Lattice constant c: calculated and measured

### 6H-CdI2 (P-3m1)
| source | value | notes |
|---|---|---|
| PBE+D3(BJ) | 20.5 Å | calculated |
| expt. | 20.52 Å | P-3m1 polytype with c = 20.52 A |

### NaNbS2 (P63/mmc)
| source | value | notes |
|---|---|---|
| r²SCAN | 14.12 Å | calculated |
| PBEsol | 14.17 Å | calculated |
| PBE | 14.26 Å | calculated |
| expt. | 14.52 Å | diffraction |

### Pr2CuO4 (I4/mmm)
| source | value | notes |
|---|---|---|
| LDA | 11.6 Å | calculated |
| PBEsol | 11.71 Å | calculated |
| expt. | 12.236 Å | 298 K, X-ray powder diffraction |
| expt. | 12.22 Å | 298 K, powder XRD |

### NdSeF (P4/nmm)
| source | value | notes |
|---|---|---|
| PBEsol | 7.029 Å | calculated |
| expt. | 7.12 Å | powder XRD |
| expt. | 7.05 Å | PbFCl type |

### CaMg2Ni9 (R-3m)
| source | value | notes |
|---|---|---|
| PBE | 23.5 Å | calculated |
| expt. | 23.787 Å | - |
| expt. | 23.787 Å | LaMg2Ni9 type |

### CeOCl (P4/nmm)
| source | value | notes |
|---|---|---|
| PBE | 6.914 Å | calculated |
| expt. | 6.854 Å | diffraction |
| expt. | 6.831 Å | PbFCl type |
| expt. | 6.835 Å | - |

### Pb2OF2 (P42/nmc)
| source | value | notes |
|---|---|---|
| PBEsol | 5.704 Å | calculated |
| HSE06 | 5.772 Å | calculated |
| expt. | 5.722 Å | single crystal, X-ray diffraction |
| expt. | 5.722 Å | diffraction |

### CsSn2Br5 (I4/mcm)
| source | value | notes |
|---|---|---|
| r²SCAN | 15.64 Å | calculated |
| PBE | 16.14 Å | calculated |
| HSE06 | 16.01 Å | calculated |
| expt. | 15.28 Å | diffraction |